DFT results

With rev-vdW-DF2, we obtain for GeAs2Te4 (R-3m) (ordered R-3m structure with 20% unlike-atom pairs) a volume of 28.1 Å³/atom.
Calculations on CrPd2Cu (Fmmm) with MACE-MPA-0 (machine-learned potential) yield a volume of 14.4 Å³/atom.
With HSE06, we obtain for phi-AgIn2 (under uniaxial strain of +1.5% in the [001] direction) a volume of 22.7 Å³/atom. In experiments on unstrained AgIn2 (I4/mcm), the volume is 22.17 Å³/atom (diffraction).
With PET-OMAD-S (machine-learned potential), we obtain for YAu2Zn5 (Immm) a volume of 17.2 Å³/atom.
Calculations on MnB4 (manganese tetraboride) (Immm) (moments aligned ↑↑↓) with LDA yield a volume of 7.0 Å³/atom. Measurements on MnB4 (C2/m) find a volume of 7.33 Å³/atom (diffraction).
With LDA, we obtain for Cd4SSe2Te (R3m) a volume of 22.4 Å³/atom.
Calculations on Sn3Se4 (C2/m) (4.5 GPa) with PET-MAD-S 1.6 (machine-learned potential) yield a volume of 25.4 Å³/atom.
Calculations on PuSe (Pm-3m) with vdW-DF2 yield a volume of 26.3 Å³/atom. Measurements on PuSe (Fm-3m) find a volume of 24.05 Å³/atom (diffraction).
Calculations on BaIrPb (P4/nmm) with SOGGA yield a volume of 27.9 Å³/atom.
Calculations on C4H8N2O2Se (P-1) ((010)-plane biaxial strain: -0.5%) with PET-MAD-S 1.6+D3(BJ) (machine-learned potential) yield a volume of 9.6 Å³/atom.
Calculations on ordered Zr0.75Ti0.25O2 (P-43m) (5 GPa) with HSE06 yield a volume of 10.6 Å³/atom.
With HSEsol+SOC, we obtain for Ti6IrBi (Pm-3) (6 GPa) a volume of 15.8 Å³/atom.
With MACE-MPA-0 (machine-learned potential), we obtain for Pt3Ni4Ge4 (P3m1) (under uniaxial strain of +2.4% in the [0001] direction) a volume of 14.6 Å³/atom.
With LAK, we obtain for Li2AuSb (F-43m) (under uniaxial strain of +1.5% in the [110] direction) a volume of 18.5 Å³/atom. When unstrained Li2AuSb (F-43m) is measured, the volume is 16.71 Å³/atom (diffraction).
Calculations on Ag5PdAl9 (R3) with r2SCAN yield a volume of 17.3 Å³/atom.
With PBEsol, we obtain for SiGe (P-4m2) (+1% biaxial strain in the (100) plane) a volume of 21.8 Å³/atom.
Calculations on NbW3C4 (Fmm2) with HSE06 yield a volume of 10.5 Å³/atom.
Calculations on Hf4Pt4Zn3Cd (P-1) with PBEsol yield a volume of 17.2 Å³/atom.
Calculations on CuScSeTe (R3m) (under uniaxial strain of -1.5% in the [11-20] direction) with MACE-MPA-0 (machine-learned potential) yield a volume of 27.3 Å³/atom.
With PBEsol, we obtain for ordered Ti0.75Zr0.25O2 (P-42m) a volume of 10.0 Å³/atom.
Calculations on Y2Ir6B (Fm-3m) (+2% biaxial strain in the (001) plane) with PBEsol yield a volume of 15.4 Å³/atom.
Calculations on Eu2AgAuAs2 (P-6m2) (under uniaxial strain of +1% in the [1-100] direction) with PBEsol yield a volume of 22.4 Å³/atom.
With r2SCAN, we obtain for Pd4HgO8 (R-3m) a volume of 14.6 Å³/atom.
Calculations on UCo2Si2 (Fmmm) with r2SCAN (remark: doubtful) yield a volume of 14.7 Å³/atom.